SiGe (C2/c), (001) surface, 4.8 Å film, hydrogen-capped
functional: LDA
remark: doubtful: it includes the strain energy of another functional's geometry
surface energy relative to the bulk and H2 molecules: -0.087 J/m²

B1 F4 In1 Te1 (F-43m, cubic)
functional: PW91
density of states within about 0.4 eV of the Fermi level: 0.171 states/eV per atom

Mo1 Se1 Te1 (P6<sub>3</sub>mc, hexagonal)
functional: LDA
computed band gap: 0.52 eV

hcp cadmium(0001) surface, 22.6 Å thick
functional: PBEsol
work function: 3.92 eV
experiment: Cd (P63/mmc): work function = 4.099 eV (298 K, photoelectric)

Zn3SeTe2 (P3m1), (11-20) surface, 4.2 Å film
functional: PBEsol
ionization potential: 5.50 eV

S2 Se2 Sn1 Zr1 (Pm, monoclinic)
functional: r2SCAN+D3(BJ)
volume: 24.7 Å³ per atom

Pb2SnS2Se (Cm), (010) surface, 6.4 Å film
functional: PBE0@PBE
computed smallest direct gap: 1.992 eV

nickel arsenide (NiAs) (Cm, monoclinic), substitutional antimony on the arsenic site (Sb<sub>As</sub>) (site 2 of 2), 1 of 18 replaced
functional: PBEsol
density of states within about 0.4 eV of the Fermi level: 0.536 states/eV per atom

As1 Bi1 Ni2 (P-6m2, hexagonal)
functional: PET-OMat-S (machine-learned potential)
volume: 17.1 Å³ per atom

Au2 Ge3 K6 Si5 (Pm, monoclinic)
functional: r2SCAN
density: 3.453 g/cm³
mean distance to the nearest neighbour: 2.776 Å
lattice constant a: 5.973 Å
lattice constant b: 11.93 Å
lattice constant c: 6.663 Å
β of the conventional cell: 90.00 °

β-Si3N4 (P63/m), (0001) surface, 7.3 Å film
functional: PBE+D3(BJ)
surface energy: 3.09 J/m²
experiment: Si3N4 (phase not stated): mean surface energy = 1.8 J/m² (powder, clean, not oxidised)

silver indium telluride chalcopyrite(110) surface, 6.7 Å thick
functional: HSE06@PBE
computed band gap: 1.29 eV
experiment: bulk AgInTe2 (I-42d): band gap = 0.96 eV

S1 Te1 W1 (Cm, monoclinic)
functional: PBE+D3(BJ)
mean spacing of the layers: 6.734 Å

La4 N2 Se3(100) surface (Pnnm, orthorhombic), 7.2 Å thick
functional: MACE-MPA-0 (machine-learned potential)
surface energy: 0.63 J/m²

Ge5 Si2 Sn1 (P3m1, trigonal), neutral tin vacancy (V<sub>Sn</sub>), 32-atom supercell
functional: PBE
density of states within about 0.4 eV of the Fermi level: 0.234 states/eV per atom

InN, (11-20) film, about 7 Å thick, with Sc for the outermost In
functional: PBE
ionization potential: 3.76 eV

In5GaAs5Sb (P3m1), neutral Ga-on-In antisite (site 5 of 5), 48-atom cell
functional: HSE06+D3(BJ)-ATM
computed gap between filled and empty levels: 0.000 eV

GeSiO4 (Cmmm), (100) surface, 6.1 Å film
functional: PBE+D3
electron affinity: 5.34 eV

C2 Cr1 Ti1 (R-3m, rhombohedral)
functional: PBEsol
lattice constant a: 2.930 Å
lattice constant c: 14.43 Å
density: 5.753 g/cm³
mean distance to the nearest neighbour: 2.057 Å
shortest distance between two atoms: 2.039 Å

titanium monosilicide (TiSi), (001)-oriented slab, approximately 10 Å thick, with Pt on the outermost Si sites
functional: PBE
density of states within about 0.2 eV of the Fermi level: 0.907 states/eV per atom
spin polarisation near the Fermi level: 1.83 %
largest spin moment on one atom: 0.311 μB

As2 In4 P1 Sb1 (Cmmm, orthorhombic), neutral phosphorus interstitial (P<sub>i</sub>), 32-atom supercell
functional: r2SCAN
density of states within about 0.4 eV of the Fermi level: 0.358 states/eV per atom

VCoSi (F-43m), (110) surface, 15.3 Å film
functional: r2SCAN
surface energy: 2.96 J/m²

sodium yttrium oxide (NaYO<sub>2</sub>) (R-3m, rhombohedral), (11-20) surface plane, 6.8 Å thick
functional: LDA
electron affinity: 1.95 eV

C1 Nb1 Ta1 (P2/m, monoclinic), neutral tantalum vacancy (V<sub>Ta</sub>), 24-site supercell, all Δμ = 0 relative to the elemental phases
functional: PBE
remark: doubtful: it includes the strain energy of another functional's geometry
formation energy: 4.94 eV

Al1 Ga2 In1 O6 (R3, rhombohedral), neutral antisite aluminum on the indium sublattice (Al<sub>In</sub>), 40-atom supercell
functional: PBEsol
computed widest gap near the Fermi level: 2.630 eV
computed gap between filled and empty levels: 2.630 eV

In1 La2 O6 Sc1 (P2<sub>1</sub>/c, monoclinic)
functional: PBE
lattice constant a: 8.259 Å
lattice constant b: 5.726 Å
lattice constant c: 5.914 Å
density: 6.335 g/cm³
mean distance to the nearest neighbour: 2.189 Å
β of the conventional cell: 90.07 °

clinosafflorite (cobalt diarsenide), (010) surface plane, 8.7 Å thick
functional: PBE
remark: doubtful
work function: 4.83 eV

rock-salt lithium iodide(110) surface, 6.4 Å thick
functional: r2SCAN
electron affinity: 1.96 eV
experiment: LiI (Fm-3m): electron affinity = 1.4 eV

Mg3SeO6 (R-3)
functional: PBEsol
volume: 10.3 Å³ per atom

InGa6As2Sb5 (R3m)
functional: r2SCAN
formation energy: -0.27 eV per atom

rock-salt TiC (Fm-3m), (001) surface, 17.2 Å film
functional: r2SCAN
remark: doubtful: it includes the strain energy of another functional's geometry
surface energy: 1.72 J/m²
experiment: TiC (Fm-3m): mean surface energy = 1.19 J/m² (polycrystal)

Hf1 O3 Te1 Zr1 (Pmm2, orthorhombic), freestanding sheet, 1-layer slab
functional: HSE06@PBE
computed band gap: 1.38 eV